PBEsol predicts that ordered Mg0.75Hg0.25S0.5Se0.5 in Pmm2 has a computed electronic band gap of 1.34 eV.

N12 predicts that MnS2 in R-3m (+1.2% (0001) biaxial strain) has a near-Fermi-level density of states (DOS, window half-width ≈ 0.2 eV) of 0.326 states/eV per atom, an average band velocity magnitude at EF of 1.850 10⁵ m/s, a spin polarization near the Fermi level of -26.54 % and a maximum atom-resolved spin moment of 2.808 μB. In experiments on unstrained MnS2 (Pa-3), the ordered moment is 5 μB (for Mn, 4.2 K).

r2SCAN gives Sr4AsBiO in I4mm an atomic volume of 29.9 Å³/atom.

r2SCAN predicts that ordered Cd0.25Hg0.75Te0.75Se0.25 in Cm has a mean Se–neighbor distance (4 nearest neighbors) of 2.698 Å and a mean Te–neighbor distance (4 nearest neighbors) of 2.838 Å.

r2SCAN predicts that Hg2Cd4S3Se3 in P3m1 (cell parameters taken from Hg2Zn4S3Se3) has a lowest optical phonon frequency at Γ (imaginary shown as negative) of -27.03 cm⁻¹.

r²SCAN+D3(BJ) predicts that TaWS3Te in P3m1 has a computed electronic band gap of 0.00 eV.

PBEsol+D3(BJ) predicts that RbIF2 in P63/mmc (remark: without LO-TO splitting) has a maximum zone-center phonon frequency (no LO-TO splitting) of 479 cm⁻¹.

r2SCAN gives ordered Al0.5Ga0.5SbO4 in P2 (+1% (001) biaxial strain) a static dielectric constant of 11.9.

GAM predicts that ordered In0.75Al0.25Sb0.25As0.75 in R3m has an atomic volume of 30.9 Å³/atom.

PBE0 gives 3C-AlN (external pressure of 8 GPa) a computed lowest direct band-gap energy E_dir of 6.894 eV. Experiment gives AlN (F-43m) a smallest direct gap of 5.93 eV (film, spectroscopic ellipsometry).

PBEsol gives ZrTaMo2 in Fm-3m an electrical resistivity at 300 K of 11.0 μΩ-cm.

r2SCAN gives SrTiF5 in C2/c (at 3 GPa) an atomic volume of 14.7 Å³/atom.